Simulation summary

With DFT-r2SCAN, we obtain for Nb₂Se₅ in C2/m (remark: doubtful: it relaxed to a cell whose proportions differ from the given one's by over 8%; without LO-TO splitting) a highest phonon wavenumber at q = 0 (without LO–TO splitting) of 393 cm⁻¹.
Calculations on SrInF₆ in Fm3̄m (at the lattice parameters of CaInF₆) with DFT-PBEsol (remark: without LO-TO splitting) yield a highest phonon wavenumber at q = 0 (without LO–TO splitting) of 575 cm⁻¹.
Calculations on In4NSbPAs in Cm with DFT-PBEsol (remark: without LO-TO splitting) yield a highest phonon wavenumber at q = 0 (without LO–TO splitting) of 489 cm⁻¹.
With DFT-r2SCAN, we obtain for MgSnF₆ in R3̄ (remark: without LO-TO splitting) a highest phonon wavenumber at q = 0 (without LO–TO splitting) of 628 cm⁻¹.
With DFT (LDA), we obtain for RbNa₂H₃ in Immm (+1.5% axial strain along [001] at fixed cross-section) (remark: without LO-TO splitting) a highest phonon wavenumber at q = 0 (without LO–TO splitting) of 905 cm⁻¹.
With DFT-PBEsol, we obtain for Cd2HgS3 in Cmc21 (remark: without LO-TO splitting) a highest phonon wavenumber at q = 0 (without LO–TO splitting) of 295 cm⁻¹.
Calculations on B3 MgSe with DFT-r2SCAN (remark: without LO-TO splitting) yield a highest phonon wavenumber at q = 0 (without LO–TO splitting) of 273 cm⁻¹.
Calculations on Mg₂SnS₃O in Cm with DFT-r2SCAN (remark: without LO-TO splitting) yield a highest phonon wavenumber at q = 0 (without LO–TO splitting) of 572 cm⁻¹.
Calculations on NbPt₂ in Immm with DFT-PBEsol (remark: without LO-TO splitting) yield a highest phonon wavenumber at q = 0 (without LO–TO splitting) of 199 cm⁻¹.
Calculations on N in P-1 with BEEF-vdW (remark: without LO-TO splitting) yield a highest phonon wavenumber at q = 0 (without LO–TO splitting) of 2429 cm⁻¹. As measured, N2 (Pa-3) has a highest zone-centre phonon of 2328 cm⁻¹ (Raman).
Calculations on Ta₅Re in P4/mmm with DFT-HSE06 (remark: without LO-TO splitting) yield a highest phonon wavenumber at q = 0 (without LO–TO splitting) of 195 cm⁻¹.
With DFT-PBEsol, we obtain for MgHgZnSe₃ in P3m1 ((112̄0) biaxial strain, ε∥ = -3%, ε⊥ = 0) (remark: without LO-TO splitting) a highest phonon wavenumber at q = 0 (without LO–TO splitting) of 317 cm⁻¹.
Calculations on In₅GaSe₃S₃ in P3m1 (+1.5% isotropic strain within the (0001) plane) with HSE06+D3(BJ) (remark: without LO-TO splitting) yield a highest phonon wavenumber at q = 0 (without LO–TO splitting) of 288 cm⁻¹.
With DFT-HSE06, we obtain for Zr2CrAu in Fm-3m (remark: doubtful: a missing or small moment may come from starting with too little spin, or none; without LO-TO splitting) a highest phonon wavenumber at q = 0 (without LO–TO splitting) of 196 cm⁻¹.
Calculations on MgHg₃S₂Te₂ in R3m (+1% isotropic strain within the (0001) plane) with MACE-MPA-0 (machine-learned potential) (remark: without LO-TO splitting) yield a highest phonon wavenumber at q = 0 (without LO–TO splitting) of 257 cm⁻¹.
With PET-OMat-S (machine-learned potential), we obtain for MnPbAl₂ in I4/mmm (at the lattice parameters of MnGaAl₂) (remark: without LO-TO splitting) a highest phonon wavenumber at q = 0 (without LO–TO splitting) of 400 cm⁻¹.
With DFT-r2SCAN, we obtain for K₃InI₄ in I4/mmm (+1% [100] uniaxial strain) (remark: without LO-TO splitting) a highest phonon wavenumber at q = 0 (without LO–TO splitting) of 111 cm⁻¹.
Calculations on InAl₃N₄ in Pmm2 with DFT-PBEsol (remark: without LO-TO splitting) yield a highest phonon wavenumber at q = 0 (without LO–TO splitting) of 732 cm⁻¹.
With DFT-PBEsol, we obtain for hexagonal Fe₃Sn ([112̄0]–[0001] shear strain: +3.6%) (remark: without LO-TO splitting) a highest phonon wavenumber at q = 0 (without LO–TO splitting) of 272 cm⁻¹.
Calculations on AgCuAl in I4mm with PET-OMAD-S (machine-learned potential) (remark: without LO-TO splitting) yield a highest phonon wavenumber at q = 0 (without LO–TO splitting) of 256 cm⁻¹.
With DFT-HSE06, we obtain for TiMoGe2Si2 in Amm2 (remark: without LO-TO splitting) a highest phonon wavenumber at q = 0 (without LO–TO splitting) of 347 cm⁻¹.
With DFT-PBEsol, we obtain for NbTiSi in I4/mmm (remark: without LO-TO splitting) a highest phonon wavenumber at q = 0 (without LO–TO splitting) of 401 cm⁻¹.
Calculations on VSi in Pnma (at the lattice parameters of TiSi) with PET-OMAD-S (machine-learned potential) (remark: without LO-TO splitting) yield a highest phonon wavenumber at q = 0 (without LO–TO splitting) of 416 cm⁻¹.
With DFT-HSE06, we obtain for Cs₂MoOBr₅ in I4mm (remark: without LO-TO splitting) a highest phonon wavenumber at q = 0 (without LO–TO splitting) of 1022 cm⁻¹.
Calculations on V3In in Pm-3n (at 6 GPa) with SG4 (remark: without LO-TO splitting) yield a highest phonon wavenumber at q = 0 (without LO–TO splitting) of 265 cm⁻¹.
Calculations on BiNbO4 in C2/c (+2% biaxial strain in the (001) plane) with DFT-r2SCAN (remark: without LO-TO splitting) yield a highest phonon wavenumber at q = 0 (without LO–TO splitting) of 776 cm⁻¹. Measurements on unstrained BiNbO4 (Pnna) find a highest zone-centre phonon of 894 cm⁻¹ (powder, Raman scattering at room temperature).
Calculations on Nb₅Ga in P2/m with DFT-r2SCAN (remark: without LO-TO splitting) yield a highest phonon wavenumber at q = 0 (without LO–TO splitting) of 241 cm⁻¹.
Calculations on AgZn2AlS4 in I-42m (on the lattice of NaZn2AlS4) with DFT-r2SCAN (remark: without LO-TO splitting) yield a highest phonon wavenumber at q = 0 (without LO–TO splitting) of 424 cm⁻¹.
Calculations on GaSb in P42/mnm with optB88-vdW (remark: without LO-TO splitting) yield a highest phonon wavenumber at q = 0 (without LO–TO splitting) of 231 cm⁻¹. Experiment gives GaSb (F-43m) a highest zone-centre phonon of 226 cm⁻¹ (by Raman scattering, on a bulk sample).
Calculations on LaAuPd₂ in R3m (at the lattice parameters of LaAuCu₂) with DFT-PBEsol (remark: without LO-TO splitting) yield a highest phonon wavenumber at q = 0 (without LO–TO splitting) of 248 cm⁻¹.
Calculations on Y₂ScGa₆ in P6/mmm with PET-OMAD-S (machine-learned potential) (remark: without LO-TO splitting) yield a highest phonon wavenumber at q = 0 (without LO–TO splitting) of 298 cm⁻¹.
Calculations on Cd₂SrWO₆ in C2/m with DFT-r2SCAN (remark: without LO-TO splitting) yield a highest phonon wavenumber at q = 0 (without LO–TO splitting) of 808 cm⁻¹.